Simulation summary

| Formula | Space group | Case | Theory | Remark | Result | experiment |
|---|---|---|---|---|---|---|
| tetragonal LaAgOS | P4/nmm, #129 | - | DFT (PBEsol) | doubtful: it includes the strain energy of another functional's geometry | heat of formation -2.12 eV per atom | - |
| zincblende CdSe (110) surface | F-43m, #216 | film thickness 6.5 Å | bond-order (force field) | - | E_surf 0.75 J/m2 | - |
| orthorhombic TaMoN2 | Pmm2, #25 | neutral antisite tantalum on the molybdenum sublattice, periodic cell with 32 atoms | DFT (PBE) | - | density of states within about 0.4 eV of the Fermi energy 0.375 states/eV per atom | - |
| FeOCl-type HfNCl | - | - | PBE+D3(BJ) | doubtful | average electron effective mass 0.53 m0 | - |
| orthorhombic PdPtSi2 | Pmn21, #31 | - | DFT (PBE) | - | a-axis lattice constant 3.580 angstrom; b lattice parameter 5.620 angstrom; c 6.049 angstrom; density 9.761 g cm⁻³; mean nearest-neighbour (NN) spacing 2.443 angstrom; minimum nearest-neighbour distance 2.433 angstrom | - |
| tetragonal SrTiO3 | I4/mcm, #140 | substitutional nitrogen impurity at the oxygen site (6-fold site), N doping level: 4.17% | DFT (LDA) | - | net spin magnetic moment per cell 1 μ_B; largest local spin magnetic moment μ_spin 0.389 μ_B | - |
| orthorhombic Fe2CoNi | Pmmm, #47 | - | DFT (PBE) | - | atomic volume 11.3 Å³ per atom | - |
| WMoO4 | P-6m2 | neutral Mo-on-W antisite, 24-atom cell | PBE+D3(BJ) | - | avg. 1NN radial relaxation around the defect (+ outward, − inward) 0.007 angstrom; maximum host-atom displacement Δr_max 0.013 angstrom | - |
| cubic Ca2OsH6 | Fm-3m, #225 | - | DFT (PBEsol) | - | maximum phonon frequency at Γ (simulation cell) 1930 cm-1 | - |
| tetragonal ZnTe | I-4m2, #119 | neutral hydrogen interstitial, +1.6% biaxial strain in the (001) plane, 32-atom supercell | DFT (PBEsol) | - | net spin magnetic moment per cell 1 μ_B; largest local spin magnetic moment μ_spin 0.134 μ_B | - |
| tetragonal HfTiGe2O8 | I-4m2, #119 | - | MS2 | doubtful: it includes the strain energy of another functional's geometry | heat of formation -2.59 eV per atom | - |
| beta-Si3N4 (0001) surface | - | film thickness 4.4 Å | DFT (PBEsol) | - | electron affinity χ 4.63 eV | Si3N4 (amorphous): electron affinity 2.1 eV |
| rhombohedral Sn3Ge3N8 | R3, #146 | substitutional oxygen impurity at the nitrogen site (next to 3 Sn), substitution level 1/16 | SevenNet-0 (machine-learned potential) | - | substitutional energy -2.85 eV | - |
| orthorhombic CoPtSi2 (010) surface | Pmc21, #26 | film thickness 5.9 Å | PW91 | - | work function 4.76 eV | - |
| hexagonal TaSi2 | - | substitutional germanium impurity at the silicon site, Ge doping level: 16.7% | DFT (PBEsol) | - | a-axis lattice constant 4.794 angstrom; c 6.584 angstrom; average distance from the dopant site to its 14 nearest neighbors 2.861 angstrom; relative change in volume per atom 1.716 % | - |
| Bi4Sb4SeSTe10 | P1 | - | PBEsol+D3(BJ) | - | alloy formation enthalpy from the Cm parent compounds Bi2Sb2SeTe5 and Bi2Sb2STe5 0.013 meV atom⁻¹ | - |
| orthorhombic Ta2NbGe4Si2 | C222, #21 | - | PET-OMat-S (machine-learned potential) | - | compression modulus 160 GPa | - |
| monoclinic Co3NiSiGe | Pm, #6 | substitutional palladium impurity at the cobalt site (next to 5 Co, 2 Ge, 3 Ni and 3 Si), Pd doping level: 8.33% | DFT (PBE) | - | density of states within about 0.4 eV of the Fermi energy 0.822 states/eV per atom; spin polarization ratio near the Fermi energy -28.45 %; net spin magnetic moment per cell 6.143 μ_B; largest local spin magnetic moment μ_spin 0.768 μ_B | - |
| tetragonal Sr2ScVO6 (100) surface | I4/m, #87 | film thickness 5.5 Å | DFT (LDA) | doubtful: it includes the strain energy of another functional's geometry | E_surf 1.19 J/m2 | - |
| trigonal MgZnSSe (11-20) surface | P3m1, #156 | film thickness 6.1 Å | DFT (PBE) | - | E_surf 0.35 J/m2 | - |
| orthorhombic Pt6Li6Zn2SnGe | Fmm2, #42 | - | DFT (LDA) | - | heat of formation -0.49 eV per atom | - |
| monoclinic SiO2 | C2, #5 | neutral copper interstitial, periodic cell with 36 atoms | DFT (PBEsol) | - | maximum host-atom displacement Δr_max 0.078 angstrom | - |
| In2GaAlSe3S3 | P1 | - | DFT (PBE) | - | atomic volume 22.3 Å³ per atom | - |
| zircon-type HfSiO4 | - | - | DFT (PBE) | doubtful: it includes the strain energy of another functional's geometry | heat of formation -3.18 eV per atom | formation enthalpy -2050 kJ/mol (powder, 298 K, drop solution calorimetry) |